Computed values

Within GLLB-SC, Si2GeO6 (space group C222, #21) (+2% equibiaxial strain in (001)) is found to have a conduction-band effective mass of 0.60 mₑ.

tantalum niobium nitride (TaNb5N6) (space group Cm, #8) was studied in DFT-LDA (remark: doubtful: the gap is so narrow that the bands may be inverted), where its hole eff. mass (directional harmonic avg.) equals 0.827 mₑ.

tungsten sulfide (WS3) (space group P4/mbm, #127) was studied in vdW-DF-C09, where its theoretical smallest direct gap equals 0.986 eV.

yttrium manganese vanadium germanide (YMn3V3Ge6) (space group P6mm, #183) was studied in AM05, where its magnetic moment equals 0.4 μ_B/atom.

InGa2Bi3 intermetallic (space group I-4m2, #119) (+3% equibiaxial strain in (001)) was studied in r2SCAN meta-GGA, where its DOS within ~0.2 eV of E_F equals 0.106 states/eV per atom.

Within r2SCAN+rVV10, tantalum tungsten rhenium selenide (TaW2ReSe8) (space group Pmm2, #25) is found to have a theoretical band-gap energy of 0.0 eV.

A 2D sheet of CdP2SnS6 was studied in HSE06 hybrid DFT, where its theoretical smallest direct gap equals 3.017 eV.

Within DFT (PBE), chromium boride (Cr3B4) (space group Immm, #71) (+2% equibiaxial strain in (001)) is found to have a DOS within ~0.2 eV of E_F of 0.743 states/eV per atom, a strain energy of 11.94 meV per atom and a ⟨σ_∥⟩ (tension positive) of 11.54 GPa.

Cd2SeTe (space group Cm, #8) was studied in DFT (PBEsol), where its cell parameter a equals 16.45 Å, its b-axis length equals 4.461 Å, its c-axis lattice parameter equals 7.678 Å, its density equals 5.750 g/cm^3, its mean distance to the closest neighbouring atom equals 2.688 Å and its angle β between the conventional lattice vectors a and c equals 117.8 °.

SnCd2Se2Te (space group P3m1, #156) (pressure: 3 GPa) was studied in DFT-LDA, where its V/N equals 24 Å³ per atom.

iron cobalt nickel boride (FeCoNi2B2) (space group Fmm2, #42) was studied in DFT (PBE), where its cell parameter a equals 4.210 Å, its b-axis length equals 7.193 Å, its c-axis lattice parameter equals 7.048 Å, its density equals 7.899 g/cm^3 and its mean distance to the closest neighbouring atom equals 2.132 Å.

Within DFT (PBEsol), aluminum niobium oxide (AlNbO4) (space group P-4m2, #115) is found to have a V/N of 10 Å³ per atom.

strontium lead tin oxide (SrPbSn2O6) (space group P4/mmm, #123) (in the unit cell of SrCaSn2O6) was studied in DFT (PBE), where its theoretical band-gap energy equals 1.3 eV.

marcasite-type RuAs2 (space group Pnnm, #58) (+1% equibiaxial strain in (001)) was studied in DFT (PBE), where its strain energy equals 3.993 meV per atom and its ⟨σ_∥⟩ (tension positive) equals 3.743 GPa.

Within B3LYP, rutile TiO2 (space group P42/mnm) (+2.25% shear strain between [100] and [001]) is found to have a theoretical band-gap energy of 3.7 eV. In experiments on unstrained TiO2 (rutile, P42/mnm), the band gap is 3.05 eV (crystalline).

Within DFT (PBEsol), rock salt VN is found to have a DOS within ~0.2 eV of E_F of 0.800 states/eV per atom, an average v_F of 4.526 10⁵ m/s, an arithmetic mean of the Voigt and Reuss shear moduli of 177.6 GPa, an isotropic Young's modulus in the Voigt–Reuss–Hill (VRH) scheme of 454.7 GPa, an elastic modulus C12 of 169.9 GPa and an elastic modulus C44 of 136.1 GPa. When VN (Fm-3m) is measured, the shear modulus is 142 GPa (NaCl type) and the Young's modulus is 380 GPa (cubic, 298 K). When VN (Fm-3m) is measured, the C44 is 133 GPa (film, line-focus acoustic microscopy). When VN (cubic, Fm-3m) is measured, the C12 is 142 GPa (epitaxial single-crystal film on MgO(001), 2.6 um thick, SAW velocity directional variation).